DFT (r2SCAN) run on Ta2LuYO8 [No. 5] finished: cell volume per atom = 12.0 Å³/atom
GW (G0W0 from HSE06) run on SnInCuTe4 [No. 82] finished: calculated min. direct gap = 1.390 eV
DFT (PBEsol) run on Cu2MgBa [No. 166], on the lattice of BaMgAu2 finished: density of states within about 0.2 eV of the Fermi energy = 0.554 states/eV per atom, average vF = 5.328 10⁵ m/s
DFT (PBEsol) run on Mo2W2Ge3Si5 [No. 99] finished: minimum optical phonon frequency ω_min at the Γ point (imaginary modes negative) = 140.6 cm-1, ρph(300 K) in the ab plane = 24.12 uOhm cm, ρc (phonon-limited, 300 K) = 13.78 uOhm cm, λep = 0.117, electron mean free path λ (300 K) = 27.03 nm
MS2 run on InGa2AlP4 [P-42m], -0.5% biaxial strain in the (001) plane finished: cell volume per atom = 21.7 Å³/atom
DFT (PBEsol) run on MnHgSe2 [R-3m] finished: minimum optical phonon frequency ω_min at the Γ point (imaginary modes negative) = 13.49 cm-1
rev-vdW-DF2 run on Al3IrTa2 [No. 194] finished: formation energy = -0.56 eV per atom
DFT (r2SCAN) run on WScMgCaO6 [No. 8] finished: average bond length from Ca to its 5 closest atoms = 2.367 Å, average bond length from Mg to its 5 closest atoms = 2.145 Å
PET-MAD-S 1.6 (machine-learned potential) run on Rb6Fr2Te3Se [No. 42] finished: cell volume per atom = 51.8 Å³/atom
DFT (r2SCAN) run on Ta2AlC MAX phase [P63/mmc], -2.4% biaxial strain in the (10-10) plane finished: unit-cell parameter c = 13.59 Å, density = 12.03 g/cm^3, average nearest-neighbor distance ⟨dNN⟩ = 2.314 Å, minimum first-shell coordination distance d_min of Ta = 2.155 Å, longest Ta–X distance (X = first-shell neighbor) = 2.182 Å, εzz (z normal to the (10-10) plane) = 1.845 %; vs measured: unstrained Ta2AlC (P63/mmc): c = 13.863 Å (powder, X-ray diffraction), density = 11.82 g/cm³
PET-MAD-S 1.6 (machine-learned potential) run on Au6PdCd [No. 139] (remark: without LO-TO splitting) finished: highest phonon wavenumber at q = 0 (without LO–TO splitting) = 152 cm-1
vdW-DF3-opt2 run on Al2Pt2La [No. 123], on the lattice of LaPt2Zn2 finished: calculated band-gap energy = 0.00 eV
DFT (r2SCAN) run on rhombohedral GaLaO3 [No. 167], +3.6% biaxial strain in the (0001) plane finished: low-frequency dielectric constant = 36.6; vs measured: unstrained GaLaO3 (Pnma): static permittivity = 25 (single crystal)
hybrid DFT (HSE06) run on Ge4Se3S [No. 8] finished: calculated band-gap energy = 1.50 eV; vs measured: GeS0.25Se0.75 (alloy, Pnma): band gap = 1.27 eV (nanostructure, diffuse reflectance)
r2SCAN-L run on CuRhAgSi [No. 216] finished: cell volume per atom = 13.8 Å³/atom
DFT (r2SCAN) run on MgK2GeS4 [No. 121] finished: highest Γ-point phonon frequency of the simulation cell = 401.0 cm-1